{"compound": "PdSi (palladium monosilicide)", "space_group": "P4/nmm, no. 129", "method": "MACE-MPA-0 (machine-learned potential)", "ΔH_f [eV per atom]": -0.50, "lab value": "PdSi (Pnma): formation enthalpy = -57.7 kJ/mol (298 K)"}
{"compound": "Ag2CuAl2 (0 0 1)", "space_group": "Immm, no. 71", "system": "film 20.4 angstroms in thickness", "method": "r2SCAN", "calculated band gap [eV]": 0.00}
{"compound": "Pt3PdGe2Si2", "space_group": "Pm, no. 6", "system": "Al_Ge (next to 2 Ge, 2 Pd and 4 Pt), dopant: Al, 12.5%", "method": "PBEsol", "DOS near E_F (about ±0.4 eV) [states/eV per atom]": 0.263}
{"compound": "B20 ruthenium monosilicide", "method": "HSE06", "calculated max. energy gap near E_F [eV]": 0.891, "calculated electronic gap between occupied and empty levels [eV]": 0.891, "lab value": "band gap = 0.26 eV (electrical transport)"}